{"compound": "vanadium(V) oxide arsenate", "space_group": "P4/nmm, #129", "method": "PBEsol+U+D3(BJ)-ATM", "volume [Å3/atom]": 12.3, "experiment": "VAsO5 (P21/c): volume 11.92 Å³/atom (298 K, diffraction)"}
{"compound": "SiGe", "space_group": "I2_12_12_1, #24", "method": "r2SCAN meta-GGA", "S-wave velocity of the polycrystalline material [km s⁻¹]": 4.010, "ΘD (elastic) [K]": 475.2}
{"compound": "MgZnGaAl2", "space_group": "I4mm, #107", "method": "r2SCAN meta-GGA", "electronic DOS in a window of about ±0.2 eV centered on the Fermi energy [states/eV per atom]": 0.215, "directionally averaged bare plasma frequency [eV]": 6.717, "intraband plasma energy for polarisation parallel to the basal plane [eV]": 7.586, "Drude plasma frequency for light polarized along c [eV]": 4.503, "product of resistivity and electron mean free path, averaged over directions [10⁻¹⁶ Ω m²]": 13.42, "resistivity–mean free path product in the basal plane [10⁻¹⁶ Ω m²]": 10.62}
{"compound": "In4Se3S", "space_group": "Cm", "method": "HSE06+D3(BJ)", "CBM effective mass [m_e]": 0.13}
{"compound": "AlSiCN", "space_group": "P3m1, #156", "system": "+3% biaxial strain in the (11-20) plane", "method": "DFT (PBEsol)", "lowest optical phonon frequency at Γ (imaginary shown as negative) [cm^-1]": 237.1, "κl,avg (300 K) [W/m-K]": 194.5, "phonon thermal conductivity perpendicular to the c-axis at 300 K [W/m-K]": 219.5, "κL along the c axis at 300 K [W/m-K]": 144.6, "κl,avg (300 K, no isotope scattering) [W/m-K]": 199.4}
{"compound": "TaW5", "space_group": "Cmmm", "method": "PET-OMat-S (machine-learned potential)", "lowest optical phonon frequency at Γ (imaginary shown as negative) [cm^-1]": 141.8}
{"compound": "SrCu2S2", "space_group": "I4/mmm, #139", "method": "PBEsol+D3", "E_form [eV/atom]": -1.05}
{"compound": "SrPbMo2O8", "space_group": "I-4, #82", "method": "r2SCAN meta-GGA", "volume [Å3/atom]": 14.8}